Calculated properties

Calculations on rhombohedral Ge2SSe (R-3m) with DFT-PBEsol yield a stiffness matrix element C44 of 72.72 GPa.
Calculations on rock-salt zirconium mononitride (Fm-3m) with DFT-PBE yield a stiffness matrix element C44 of 118.4 GPa, a VRH Poisson's ratio of 0.244, a polycrystalline longitudinal elastic wave velocity vl of 7.811 km s⁻¹, a polycrystalline shear wave velocity of 4.544 km s⁻¹ and an elastic Debye temperature θD of 651.9 K. As measured, ZrN (Fm-3m) has a C44 of 138 GPa (295 K, neutron scattering), a Poisson's ratio of 0.25 and a Debye temperature of 515 K (calorimetric, heat capacity).
With MACE-MPA-0 (machine-learned potential), we obtain for trigonal RuPdTiSi6 (P3m1) a stiffness matrix element C44 of 48.56 GPa.
Calculations on tetragonal Sc2Ag2Sn (P4/mbm) with PET-OMat-S (machine-learned potential) yield a stiffness matrix element C44 of 45.54 GPa, a VRH Poisson's ratio of 0.306, a polycrystalline longitudinal elastic wave velocity vl of 4.295 km s⁻¹, a polycrystalline shear wave velocity of 2.271 km s⁻¹ and an elastic Debye temperature θD of 273.9 K.
With MACE-MPA-0 (machine-learned potential), we obtain for NiCu2Al3 (P-3m1) a stiffness matrix element C44 of 38.48 GPa, a VRH Poisson's ratio of 0.365, a polycrystalline longitudinal elastic wave velocity vl of 5.840 km s⁻¹, a polycrystalline shear wave velocity of 2.692 km s⁻¹ and an elastic Debye temperature θD of 387.5 K.
With DFT (LDA), we obtain for cassiterite (stannic oxide) a stiffness matrix element C44 of 93.75 GPa and a VRH Poisson's ratio of 0.307. When it is measured, the C44 is 103.1 GPa (single crystal, 300 K) and the Poisson's ratio is 0.29 (298 K).
With PET-MAD-S 1.6 (machine-learned potential), we obtain for rhombohedral HfZr2Al2N5 (R-3m) a stiffness matrix element C44 of 137.8 GPa, a VRH Poisson's ratio of 0.244, a polycrystalline longitudinal elastic wave velocity vl of 7.276 km s⁻¹, a polycrystalline shear wave velocity of 4.233 km s⁻¹ and an elastic Debye temperature θD of 636.5 K.
With MACE-MPA-0 (machine-learned potential), we obtain for hexagonal In2CO (P-6m2) a stiffness matrix element C44 of 47.39 GPa, a VRH Poisson's ratio of 0.354, a polycrystalline longitudinal elastic wave velocity vl of 4.497 km s⁻¹, a polycrystalline shear wave velocity of 2.135 km s⁻¹ and an elastic Debye temperature θD of 285.7 K.
With PET-OMat-S (machine-learned potential), we obtain for tetragonal RePt2Ni (P4/mmm) a stiffness matrix element C44 of 92.45 GPa, a VRH Poisson's ratio of 0.374, a polycrystalline longitudinal elastic wave velocity vl of 4.583 km s⁻¹, a polycrystalline shear wave velocity of 2.059 km s⁻¹ and an elastic Debye temperature θD of 284.5 K.
With PET-OMat-S (machine-learned potential), we obtain for Ba2MnFeO6 (P4/mmm) a stiffness matrix element C44 of 88.61 GPa, a VRH Poisson's ratio of 0.227, a polycrystalline longitudinal elastic wave velocity vl of 5.873 km s⁻¹, a polycrystalline shear wave velocity of 3.490 km s⁻¹ and an elastic Debye temperature θD of 488.9 K.
With EAM (force field), we obtain for tetragonal AgCuAl6 (P4/mmm) a stiffness matrix element C44 of 43.40 GPa.
Calculations on Ga2Al2Sb3As (R3m) with DFT-PBE yield a stiffness matrix element C44 of 26.38 GPa.
With PET-OMat-S (machine-learned potential), we obtain for tetragonal Fe5Co6Pt2Ni (P4mm) a stiffness matrix element C44 of 120.5 GPa.
Calculations on Sr2InSbO6 (P4/mmm) with MACE-MPA-0+D3(BJ) (machine-learned potential) yield a stiffness matrix element C44 of 43.29 GPa, a VRH Poisson's ratio of 0.274, a polycrystalline longitudinal elastic wave velocity vl of 5.946 km s⁻¹, a polycrystalline shear wave velocity of 3.320 km s⁻¹ and an elastic Debye temperature θD of 457.4 K.
Calculations on rhombohedral Al2NP (R3m) with DFT (LDA) yield a stiffness matrix element C44 of 51.00 GPa.
With MACE-MPA-0 (machine-learned potential), we obtain for Mg2CdZn2O5 (R3m) a stiffness matrix element C44 of 29.75 GPa, a VRH Poisson's ratio of 0.347, a polycrystalline longitudinal elastic wave velocity vl of 5.794 km s⁻¹, a polycrystalline shear wave velocity of 2.805 km s⁻¹ and an elastic Debye temperature θD of 397.4 K.
Calculations on PdIn (Pm-3m) with DFT-r2SCAN yield a stiffness matrix element C44 of 55.81 GPa, a melting temperature of 1165 K, a VRH Poisson's ratio of 0.383, a polycrystalline longitudinal elastic wave velocity vl of 4.117 km s⁻¹, a polycrystalline shear wave velocity of 1.790 km s⁻¹ and an elastic Debye temperature θD of 231.8 K. When it is measured, the melting point is 1558 K.
With MACE-MPA-0 (machine-learned potential), we obtain for tetragonal SmZnSi (P4/nmm) a stiffness matrix element C44 of 41.30 GPa.
With SevenNet-l3i5 (machine-learned potential), we obtain for rhombohedral ScInO3 (R-3c) a stiffness matrix element C44 of 56.82 GPa, a VRH Poisson's ratio of 0.326, a polycrystalline longitudinal elastic wave velocity vl of 6.096 km s⁻¹, a polycrystalline shear wave velocity of 3.101 km s⁻¹ and an elastic Debye temperature θD of 442.8 K.
With PET-OMat-S (machine-learned potential), we obtain for rhombohedral Ti2CuAl2 (R3m) a stiffness matrix element C44 of 36.03 GPa, a VRH Poisson's ratio of 0.389, a polycrystalline longitudinal elastic wave velocity vl of 5.408 km s⁻¹, a polycrystalline shear wave velocity of 2.305 km s⁻¹ and an elastic Debye temperature θD of 308.4 K.
With MACE-MPA-0 (machine-learned potential), we obtain for rhombohedral Zn2GaAl3O8 (R-3m) a stiffness matrix element C44 of 76.59 GPa, a VRH Poisson's ratio of 0.289, a polycrystalline longitudinal elastic wave velocity vl of 7.935 km s⁻¹, a polycrystalline shear wave velocity of 4.322 km s⁻¹ and an elastic Debye temperature θD of 665.5 K.
Calculations on MnPdNi6 (P4/mmm) with PET-OMat-S (machine-learned potential) yield a stiffness matrix element C44 of 114.9 GPa.
Calculations on hexagonal tungsten phosphide (P-6m2) with PET-OMat-S (machine-learned potential) yield a stiffness matrix element C44 of 170.9 GPa.
Calculations on Mg3Hg5S7Se (P3m1) with MACE-MPA-0 (machine-learned potential) yield a stiffness matrix element C44 of 13.02 GPa.
With DFT-PBEsol, we obtain for fcc palladium a stiffness matrix element C44 of 74.19 GPa. Experiment gives it a C44 of 72 GPa (fcc, 300 K).
With PET-OMat-S (machine-learned potential), we obtain for InAlN2 (R-3m) (on the lattice of ScAlN2) a stiffness matrix element C44 of 141.0 GPa, a VRH Poisson's ratio of 0.262, a polycrystalline longitudinal elastic wave velocity vl of 8.204 km s⁻¹, a polycrystalline shear wave velocity of 4.659 km s⁻¹ and an elastic Debye temperature θD of 716.0 K.
With DFT-PBEsol, we obtain for cubic YPd3 (Pm-3m) (on the lattice of YAl3) a stiffness matrix element C44 of 47.77 GPa, a VRH Poisson's ratio of 0.274, a polycrystalline longitudinal elastic wave velocity vl of 3.828 km s⁻¹, a polycrystalline shear wave velocity of 2.135 km s⁻¹ and an elastic Debye temperature θD of 266.1 K. Experiment gives unstrained YPd3 (Pm-3m) a Debye temperature of 312 K (polycrystal, calorimetric, low-temperature specific heat).
Calculations on rhombohedral CaPbPt3O8 (R3m) with SevenNet-0 (machine-learned potential) yield a stiffness matrix element C44 of 34.81 GPa, a VRH Poisson's ratio of 0.354, a polycrystalline longitudinal elastic wave velocity vl of 4.402 km s⁻¹, a polycrystalline shear wave velocity of 2.095 km s⁻¹ and an elastic Debye temperature θD of 289.6 K.
With MACE-MPA-0 (machine-learned potential), we obtain for rhombohedral TiVCSi (R3m) a stiffness matrix element C44 of 65.88 GPa, a VRH Poisson's ratio of 0.314, a polycrystalline longitudinal elastic wave velocity vl of 7.519 km s⁻¹, a polycrystalline shear wave velocity of 3.918 km s⁻¹ and an elastic Debye temperature θD of 563.9 K.
With DFT-PBE, we obtain for CuPt-ordered In2AsSb a stiffness matrix element C44 of 19.00 GPa, a VRH Poisson's ratio of 0.282, an empirical-model Hv of 3.184 GPa, a polycrystalline longitudinal elastic wave velocity vl of 3.600 km s⁻¹, a polycrystalline shear wave velocity of 1.984 km s⁻¹ and an elastic Debye temperature θD of 205.1 K.
Calculations on tetragonal Ba2HfPbO6 (P4/mmm) with MACE-MPA-0 (machine-learned potential) yield a stiffness matrix element C44 of 66.85 GPa, a VRH Poisson's ratio of 0.266, a polycrystalline longitudinal elastic wave velocity vl of 5.335 km s⁻¹, a polycrystalline shear wave velocity of 3.012 km s⁻¹ and an elastic Debye temperature θD of 399.3 K.
With SevenNet-0 (machine-learned potential), we obtain for trigonal Ge11Si (P3m1) a stiffness matrix element C44 of 15.30 GPa.